Within HSE06, a neutral Sc vacancy in LaY2ScP4 (space group P2/m) (32-atom cell, from the pure elements) (remark: doubtful: it includes the strain energy of another functional's geometry) is found to have a formation energy of 7.49 eV.

S at the O position (site 2 of 2) in monoclinic CaSr5O6 (space group C2/m, monoclinic) (1-in-24 replacement) was studied in PBEsol, where its substitutional energy equals 2.51 eV.

Within HSEsol, a (010) slab of monoclinic TiSi3C4 (space group Cm, monoclinic) (6.3 Å thick film) is found to have an E_vac − E_VBM of 5.51 eV.

Within r2SCAN+D3(BJ), a neutral Se monovacancy (next to 1 Sn and 2 Ta) in monoclinic Sn3TaS4Se4 (space group P2/m, monoclinic) (24-atom supercell) is found to have a mean radial displacement of the defect's first coordination shell (positive outward) of -0.074 Å and a maximum host-atom displacement of 1.316 Å.

A (10-11) slab of rhombohedral Co2Ir3 (space group R-3m, rhombohedral) (4.6 Å thick film) was studied in r2SCAN, where its net magnetic moment μ equals 1.21 μB per atom.

A (11-20) slab of trigonal AlCu2 (space group P-3m1, trigonal) (8.2 Å thick film) was studied in PBEsol+D3(BJ), where its WF equals 4.71 eV.

Within r2SCAN, a neutral P vacancy (site 1 of 2) in RbK3Au2P2 (space group Pm) (32-atom cell) is found to have a mean radial displacement of the defect's first coordination shell (positive outward) of -0.070 Å and a maximum host-atom displacement of 0.334 Å.

Ir2PtGe4 (space group C2/m) was studied in PET-OMat-S (machine-learned potential), where its bulk modulus B equals 109 GPa.

The (101) surface of MgIn2Se4 (space group I-42m) (20.7 Å film) was studied in HSE06, where its calculated min. direct gap equals 1.802 eV.

A (010) slab of monoclinic CoLaC2 (space group Cc, monoclinic) (5.4 Å thick film) was studied in r2SCAN, where its mean NN distance equals 1.784 Å, its film thickness t from the outermost nuclear positions equals 3.911 Å and its smallest interatomic separation equals 1.336 Å.

Ir at the Zr position in cubic ZrBaO3 (1-in-8 replacement) was studied in PBEsol, where its net magnetic moment of the simulation cell (spin only) equals 1 Bohr magnetons and its largest single-site spin moment (m_max) equals 0.503 Bohr magnetons.

A neutral Ag monovacancy in tetragonal Ag2SrS2 (space group I41/amd, tetragonal) (30-atom simulation cell, with respect to the elemental phases) was studied in rVV10 (remark: doubtful: it includes the strain energy of another functional's geometry), where its formation energy equals 1.02 eV.

Within r2SCAN, Si substituting for As (site 3 of 3) in In4PAs3 (space group P2221) (1 in 12) is found to have a unit-cell parameter a of 6.036 Å, a b lattice parameter of 12.17 Å, a length of lattice vector c of 6.037 Å, a mean distance between the dopant and its 4 nearest neighbours of 2.583 Å and a relative variation of the volume per atom of -0.193 %.

tetragonal ordered PbSnTe1.5S0.5 (space group P4/mmm, tetragonal) was studied in SevenNet-0 (machine-learned potential), where its bulk modulus B equals 46 GPa.

rocksalt SnSe was studied in PBEsol, where its average volume per atom equals 26.2 Å³ per atom. When it is measured, the volume is 27.27 Å³/atom (diffraction).

Within rev-vdW-DF2, a (010) thin film of MoW2Nb (about 9 Å thick, orientation given in the ordered crystal's axes, with cobalt in place of the outermost molybdenum) (remark: doubtful) is found to have a mean density of states in a window of roughly ±0.2 eV centred on EF of 1.039 states/eV per atom.

Within r2SCAN, the (110) surface of Ti2CrCo (space group Fm-3m) (4.2 Å film) (remark: doubtful) is found to have a surface energy σ of 1.94 J m⁻².

Within MS-PBEl, Au at the Si position in 2H-SiC (1-in-36 replacement) (remark: doubtful: the moment doesn't fit the electron count, so bands are partly filled on this k-mesh) is found to have a net magnetic moment of the simulation cell (spin only) of 1.221 Bohr magnetons and a largest single-site spin moment (m_max) of 0.241 Bohr magnetons.

A (100) slab of tetragonal ordered CuIn0.5Al0.5Te2 (space group I-42m, tetragonal) (9.1 Å thick film) was studied in optPBE-vdW (remark: doubtful: it includes the strain energy of another functional's geometry), where its surface energy σ equals 0.53 J m⁻².

A (100) slab of tetragonal NbTaTi (space group I4mm, tetragonal) (4.9 Å thick film) was studied in r2SCAN, where its mean NN distance equals 2.719 Å, its film thickness t from the outermost nuclear positions equals 3.034 Å and its smallest interatomic separation equals 2.701 Å.

trigonal ordered Cd0.25Hg0.5Zn0.25S (space group P3m1, trigonal) was studied in optB88-vdW (remark: doubtful: it includes the strain energy of another functional's geometry), where its enthalpy of formation equals -0.62 eV per atom.

Within r2SCAN, a (101) slab of tetragonal GaRuSr (space group P4/nmm, tetragonal) (3.8 Å thick film) is found to have a surface energy σ of 1.10 J m⁻².

trigonal CuBaO2 (space group P3121, trigonal) was studied in r2SCAN, where its calculated bandgap equals 0.00 eV.

Within r2SCAN+SOC, Ga at the Ge position in hexagonal Zr5GeSb3 (space group P63/mcm, hexagonal) (1-in-4 replacement) (remark: doubtful: it includes the strain energy of another functional's geometry) is found to have a substitutional energy of 0.11 eV.

Within HSE06, a (110) slab of tetragonal InPt2Hf2Sb (space group I-42d, tetragonal) (4.5 Å thick film) (remark: doubtful: it includes the strain energy of another functional's geometry) is found to have a surface energy σ of 1.72 J m⁻².

A (100) slab of orthorhombic ordered Mg0.5Cd0.5S0.5Se0.5 (space group Pmn21, orthorhombic) (6.2 Å thick film) was studied in HSE06, where its E_vac − E_VBM equals 6.54 eV.

Within r2SCAN+SOC, the (11-20) surface of NiAs-type TiSe (space group P63/mmc) (5.0 Å film) is found to have a WF of 3.85 eV.

Ta substituting for Ti in TiMnCu4Ga2 (space group P4/mmm) (1 in 4) was studied in PBEsol, where its mean density of states in a window of roughly ±0.4 eV centred on EF equals 0.381 states/eV per atom, its spin polarization around the Fermi energy equals 6.26 %, its net magnetic moment of the simulation cell (spin only) equals 15.41 Bohr magnetons and its largest single-site spin moment (m_max) equals 3.526 Bohr magnetons.

Within r2SCAN+D3(BJ), a (001) slab of orthorhombic CuZrLa (space group Cmcm, orthorhombic) (9.9 Å thick film) is found to have a mean density of states in a window of roughly ±0.2 eV centred on EF of 1.024 states/eV per atom.

Within PBEsol, H at the O position (site 7 of 8) in triclinic ZrSrP2O8 (space group P-1, triclinic) (1-in-32 replacement) is found to have a substitutional energy of 6.07 eV.

Within PET-OMat-S (machine-learned potential), a (100) slab of tetragonal PdCs2I2Cl4 (space group I4/mmm, tetragonal) (12.1 Å thick film) is found to have a surface energy σ of 0.08 J m⁻².

orthorhombic Ga3Y2LaIn3 (space group Amm2, orthorhombic) was studied in r2SCAN, where its D_calc equals 6.712 g cm⁻³, its mean NN distance equals 2.858 Å, its unit-cell parameter a equals 4.427 Å, its b lattice parameter equals 13.13 Å, its length of lattice vector c equals 7.411 Å and its mean nearest-neighbour (NN) distance of yttrium for a coordination number of 11 equals 3.281 Å.